Computed values

crystal  space group  system  theory  remark  result  experimental value
RbCuTe  P4/nmm  -  r2SCAN+D3(BJ)  -  cell volume per atom 28.5 Å3/atom  -
SbTaCl8  P2  -  r2SCAN  -  theoretical minimum vertical band gap 2.230 eV  -
PbZn2PBi  #99  -  PBEsol  -  formation energy per atom 0.16 eV atom⁻¹  -
GaAlN2  Cm  +2% biaxial strain in the (100) plane, other dimensions held  PBE0@PBE  -  theoretical E_gap 4.57 eV  -
beta-B2HfO5  -  -  PBE  -  theoretical E_gap 4.45 eV  -
ordered Ga0.5Al0.5As  #26  -  PBE  -  theoretical E_gap 1.09 eV  -
SnBi2S2Te2  #119  -  MACE-MPA-0 (machine-learned potential)  without LO-TO splitting  top zone-centre optical mode 226 cm-1  -
Fe2Co3Ni3  Pmmm  +4.5% biaxial strain in the (001) plane  PBEsol  -  distance from Fe to its farthest first-shell neighbor 2.581 Å; ε⊥ (normal to the (001) plane) -6.157 %  -
CrB-type calcium monosilicide  #63  pressure: 2 GPa  PBEsol  -  lowest zone-centre optic mode frequency (negative when imaginary) 157.6 cm-1  -
lithium hexafluoroantimonate(V)  #148  -  HSE06@PBE  -  theoretical E_gap 7.51 eV  -
MnP-type rhodium germanide  -  -  PBE  -  cell volume per atom 15.5 Å3/atom  volume = 15.01 Å³/atom (diffraction)
Hg3Cd3STe5  #47  -  MACE-MPA-0 (machine-learned potential)  -  cell volume per atom 28.2 Å3/atom  -
Al3As3N8  #6  -  PBE  -  N(E) within ~0.4 eV of EF 0.044 states/eV per atom  -
BiSbSe2Te  #160  (0001) biaxial strain, ε = +0.75%  revPBE+D3  -  cell volume per atom 29.7 Å3/atom  -
Ba2ZrTiO6  #123  (001) biaxial strain, ε = +0.75%  PBE  -  ε⊥ (normal to the (001) plane) -0.458 %  -
WTiMo2Te8  Pm  -  PBE  -  N(E) within ~0.4 eV of EF 0.434 states/eV per atom  -
TiNiSi2  Pmn21  +1.6% biaxial strain in the (001) plane  PBEsol  -  N(E) within ~0.2 eV of EF 0.384 states/eV per atom; energy difference ΔE with respect to the unstrained lattice 6.293 meV/atom; mean in-plane stress σ∥ (positive = tensile) 5.002 GPa  -
L10 AuCu  #123  -  EAM (force field)  -  K0 123 GPa  AuCu (alloy, Fm-3m): bulk modulus = 163 GPa ((C11+2C12)/3 from measured elastic constants)
FeSi-type RuGe  -  (001) biaxial strain, ε = +1.5%  MACE-MPA-0+D3(BJ) (machine-learned potential)  without LO-TO splitting  top zone-centre optical mode 287 cm-1  -
Sn2SiGeO8  Pmmm  -  PET-MAD-S 1.6+D3(BJ) (machine-learned potential)  -  cell volume per atom 10.3 Å3/atom  -
CdSnSb2  #122  -  PBEsol  -  K0 43 GPa  -
InBSb2  #115  [001] axis strained uniaxially by -1.5%  r2SCAN  -  unit cell dimension a 4.116 Å; c-axis lattice parameter 6.098 Å; calculated density 5.934 g cm⁻³; nearest-neighbor distance averaged over all atoms 2.483 Å; shortest B nearest-neighbour distance 2.393 Å; distance from B to its farthest first-shell neighbor 2.393 Å  -
AuAg3  #65  -  WC  -  N(E) within ~0.2 eV of EF 0.270 states/eV per atom  -
TiTaO4  #119  [100] axis strained uniaxially by -1%  PBE  -  cell volume per atom 12.7 Å3/atom  -